Simulation summary

## AlHf3B8 [No. 191]
r2SCAN results
formation enthalpy: -0.8 eV atom⁻¹

## Si2Te [Cmcm]
vdW-DF-cx results
formation enthalpy: 0.0 eV atom⁻¹

## Sb3Se4 [R-3m]
r2SCAN+D4 results
formation enthalpy: -0.2 eV atom⁻¹

## Ta2Cr2C3 [R-3m]
r2SCAN results
formation enthalpy: -0.4 eV atom⁻¹

## In3Te2Se2 [No. 166]
r2SCAN+rVV10 results
formation enthalpy: -0.5 eV atom⁻¹

## Hf3Te [No. 129]
r2SCAN results
formation enthalpy: -0.4 eV atom⁻¹

## NaAsTeO6 [No. 163]
r2SCAN results
formation enthalpy: -1.4 eV atom⁻¹

## Ga4SiC4 [No. 186]
r2SCAN results
formation enthalpy: 0.3 eV atom⁻¹

## InZr4Ge7 [No. 119]
r2SCAN results
formation enthalpy: -0.6 eV atom⁻¹

## quartz-type germanium(IV) oxide, NM calculation
r2SCAN results
formation enthalpy: -1.8 eV atom⁻¹
observed: GeO2 (P3121): formation enthalpy = -550 kJ/mol (298 K, thermochemical tables)

## LN-type zinc metatitanate
r2SCAN results
formation enthalpy: -2.6 eV atom⁻¹
observed: ZnTiO3 (R-3): formation enthalpy = -309.1 kcal/mol (298 K)

## Cr7LuBa8F40 [No. 1]
r2SCAN+U results
formation enthalpy: -3.7 eV atom⁻¹

## CoAs2O6 [No. 162]
r2SCAN results
formation enthalpy: -1.3 eV atom⁻¹

## GdCN2Cl [No. 11]
r2SCAN results
formation enthalpy: -1.4 eV atom⁻¹

## Ir7TiN16 [No. 1]
r2SCAN results
formation enthalpy: 0.2 eV atom⁻¹

## HgCu2SiTe2Se2 [No. 5]
HSE06 results
formation enthalpy: -0.3 eV atom⁻¹

## In20ScLa11O48 [No. 22]
HSE06 results
formation enthalpy: -2.3 eV atom⁻¹

## Gd3Ni7B2 [P63/mmc]
r2SCAN results
formation enthalpy: -0.4 eV atom⁻¹

## orthorhombic bismuth(III) fluoride, NM calculation
r2SCAN results
formation enthalpy: -2.6 eV atom⁻¹
observed: BiF3 (Pnma): formation enthalpy = -899.6 kJ/mol (solution calorimetry)

## Bi2AgCa [No. 129]
r2SCAN+rVV10 results
formation enthalpy: -0.4 eV atom⁻¹

## Sr16Ge15TaO48 [Fm-3m]
r2SCANh results
formation enthalpy: -2.5 eV atom⁻¹

## Zn5Mn2 [No. 15]
r2SCAN results
formation enthalpy: -0.1 eV atom⁻¹

## Pt3LaAs [No. 129]
r2SCAN results
formation enthalpy: -1.0 eV atom⁻¹

## Be3Ni4Ge [No. 123]
r2SCAN+rVV10 results
formation enthalpy: -0.4 eV atom⁻¹